First-principles data

GaAl3PSb3 (Amm2), Si substituting for P, 1 in 4; optB88-vdW; calculated widest gap near the Fermi level 0.528 eV; calculated gap between filled and empty levels 0.000 eV
ordered AlP0.6As0.4 (C2, #5); HLE17; calculated smallest direct gap 2.995 eV
Hf2ZrSn2S10 (Cm, #8), neutral Zr-on-Sn antisite defect (site 2 of 2), 30-atom simulation cell; rVV10 (remark: doubtful: it relaxed to a cell whose proportions differ from the given one's by over 8%); calculated widest gap near the Fermi level 0.216 eV; calculated gap between filled and empty levels 0.216 eV
half-Heusler LuPdBi (F-43m); GGA-PBEsol; lattice constant a 6.560 Å; density 11.54 g/cm³; mean distance to the nearest neighbour 2.841 Å; mean distance from Lu to its 4 nearest neighbours 2.841 Å [experiment: a = 6.566 Å (half-Heusler (MgAgAs type), powder, X-ray diffraction)]